Computed values

Al1 O6 Y3 (space group R3, rhombohedral), pressurized to 6 GPa by PBEsol => a-axis lattice constant 5.480 angstrom, cell length c 13.83 angstrom, ρ 5.397 g/cc, average nearest-neighbor distance 2.003 angstrom, minimum first-shell distance around Al 1.910 angstrom, largest Al–ligand distance in the first coordination shell 1.948 angstrom
Cs1 H3 Sr1 (space group Pm-3m, cubic), uniaxial strain ∥ [001]: -1% by r²SCAN => cell volume per atom 23 Å³/atom
PrSCl (space group P4/nmm) by PBEsol => total magnetic moment per atom 0.7 μ_B/atom
Al1 Cl1 S1 (space group R3m, rhombohedral), uniaxial strain ∥ [11-20]: +0.8% by HSE06+BSE => binding energy Eb of the lowest-energy direct exciton 0.540 eV, energy of the lowest optically active exciton 4.522 eV, threshold energy for strong absorption (10 per micrometer) 4.442 eV, reflectance R at λ = 589 nm 12.65 %, optical constant n at 589 nm 2.104
Ba3SrNb2O9 (space group P-3m1), +2.4% uniaxial strain along [11-20], other dimensions held by PBEsol => E_strained − E_unstrained 4.761 meV/atom, uniaxial normal stress (compression negative) 4.366 GPa
WSn2S5Se (space group P3m1) by LDA => mean density of states in a window of roughly ±0.2 eV centred on EF 0.182 states/eV per atom
Hg2 Mn4 Se1 Te5 (space group Cm, monoclinic) by MACE-MPA-0 (machine-learned potential) (remark: without LO-TO splitting) => highest Γ-point phonon frequency 201 1/cm
Pt3AgCu4 (space group Pmm2), -1% uniaxial strain along [010] by BEEF-vdW => mean density of states in a window of roughly ±0.2 eV centred on EF 0.469 states/eV per atom
C17H22B10 (space group P-1, triclinic), pressurized to 1 GPa by HSE06+D3 => a-axis lattice constant 6.613 angstrom, b lattice parameter 11.51 angstrom, cell length c 12.28 angstrom, ρ 1.327 g/cc, average nearest-neighbor distance 1.163 angstrom, minimum first-shell distance around B 1.174 angstrom [measured: C17H22B10 (P-1): a = 6.971, b = 11.76, c = 12.98 Å (single crystal, 293 K, single-crystal X-ray diffraction, on the paper's own axes)]
TaIrCo6 (space group P4/mmm) by SevenNet-0 (machine-learned potential) => cell volume per atom 12 Å³/atom
Hf1 O5 W1 (space group C2/m, monoclinic), uniaxial strain ∥ [001]: +0.5% by PBEsol (remark: doubtful) => me* 1.33 m_0
HfTiO4 (space group P-421m) by PBEsol => cell volume per atom 11 Å³/atom
Al3 B1 In1 P5 (space group Cm, monoclinic) by MACE-MPA-0 (machine-learned potential) => cell volume per atom 20 Å³/atom
Sn3 Te4 Zn1 (space group R-3m, rhombohedral) by PET-MAD-S 1.6 (machine-learned potential) => formation enthalpy -0.3 eV/atom
PbCd3S4 (space group Pm) by PBEsol+D3(BJ) => orientationally averaged effective hole mass (harmonic average) 0.845 m_0
Ag1 Au1 Cl5 F1 Rb2 (space group Fmm2, orthorhombic) by HSE06 => ρ 3.901 g/cc, average nearest-neighbor distance 2.506 angstrom, a-axis lattice constant 10.34 angstrom, b lattice parameter 11.34 angstrom, cell length c 9.752 angstrom, ⟨dNN⟩ (Rb site, 12-fold coordination) 3.729 angstrom
Ga1 N3 Si1 Zn1 (space group Cc, monoclinic) by PBEsol => me* 0.28 m_0
C2H2N2S (space group Pnma, orthorhombic), pressurized to 4 GPa by HSE06+D3(BJ) (remark: without LO-TO splitting) => highest Γ-point phonon frequency 3539 1/cm
La2YNi9 (space group R-3m) by vdW-DF-C09 (remark: doubtful: it includes the strain energy of another functional's geometry) => formation enthalpy -0.3 eV/atom
Bi2 Cr2 Ra1 (space group I4/mmm, tetragonal), under biaxial strain of +2% in the (110) plane by PBEsol => a-axis lattice constant 4.721 angstrom, cell length c 12.88 angstrom, ρ 8.661 g/cc, average nearest-neighbor distance 2.968 angstrom, minimum first-shell distance around Bi 2.782 angstrom, largest Bi–ligand distance in the first coordination shell 2.782 angstrom
Al3 As1 In2 Sb4 (space group R3m, rhombohedral), in the In2Ga3AsSb4 lattice by HISS+SOC => calculated minimum direct band gap 0.555 eV
Au2 Ba3 P4 Zn2 (space group P-3m1, trigonal), under biaxial strain of -2% in the (0001) plane by PBEsol => cell volume per atom 23 Å³/atom
Ba1 Ge1 Hg1 (space group P63/mmc, hexagonal) by SevenNet-0 (machine-learned potential) => lowest Γ-point phonon frequency excluding acoustic modes (imaginary reported as negative) 33.63 1/cm
Br7 S1 Ta3 (space group Cm, monoclinic), uniaxial strain ∥ [010]: -1.5% by r2SCAN+D3(BJ) => largest Ta–ligand distance in the first coordination shell 2.844 angstrom, mean transverse normal strain 0.349 %